Computed values

formula & symmetry & case & functional & remark & result & measured \\
\hline
In6Ga2PtO8 & Fm-3m & Cd substituting for In, 1 in 12 & MS0 & doubtful: the moment doesn't fit the electron count, so bands are partly filled on this k-mesh & net spin moment of the cell 0.778 μB; largest spin moment on one atom 0.097 μB & - \\
HfFe6Sn6 intermetallic & P6/mmm, hexagonal & (10-11) slab, 8.1 Å thick & r2SCAN meta-GGA & not the ground state & density of states within about 0.2 eV of the Fermi level 0.580 states/eV per atom; spin polarisation near the Fermi level -16.29 %; largest spin moment on one atom 2.953 μB & - \\
gold tin antimonide (AuSn5Sb4) & I4/mmm, tetragonal & - & SG4 & - & theoretical band gap 0.00 eV & - \\
manganese copper sulfide (Mn4CuS8) & F-43m, cubic & - & r2SCAN meta-GGA & not the ground state & magnetic moment 1.00 μB/atom & - \\
Mo3GeSi5 & Imm2, orthorhombic & (010) slab, 9.6 Å thick & r2SCAN meta-GGA & - & mean distance to the nearest neighbour 2.558 Å; distance between the film's outermost nuclei 8.012 Å; shortest distance between two atoms 2.503 Å & - \\
beta-PtO2 & - & (100) slab, 8.9 Å thick & HISS & - & theoretical band gap 1.00 eV & PtO2 (P-3m1): band gap 1.8 eV (nanostructure, quoted from Jin et al.) \\
TiW2 intermetallic & Fd-3m, cubic & neutral W vacancy defect, 24-atom supercell, Ti-rich conditions & DFT (PBEsol) & - & formation energy 3.19 eV & - \\
TiMo5IrAg intermetallic & Pmm2, orthorhombic & Pt on the Ag site, site fraction 1/4 & r2SCAN meta-GGA & - & lattice constant a 4.997 Å; lattice constant b 5.009 Å; lattice constant c 4.975 Å; mean distance from the doped site to its 12 nearest neighbours 2.792 Å; change in volume per atom -0.318 % & - \\
Ir3Rh2 intermetallic & I4/mmm, tetragonal & Mn on the Rh site, site fraction 1/10 & r2SCAN meta-GGA & - & lattice constant a 2.704 Å; lattice constant c 19.16 Å; mean distance from the doped site to its 12 nearest neighbours 2.710 Å; change in volume per atom -0.034 % & - \\
PdAu3 & Pmm2 & neutral Pd vacancy, 32-atom cell & r2SCAN meta-GGA & - & density of states within about 0.4 eV of the Fermi level 0.331 states/eV per atom & - \\
magnesium cerium neodymium silicide (Mg4CeNdSi4) & I4/mmm, tetragonal & - & SOGGA & - & volume 20.0 Å³/atom & - \\
TaNbZn2 & P4mm & - & WC & - & theoretical band gap 0.00 eV & - \\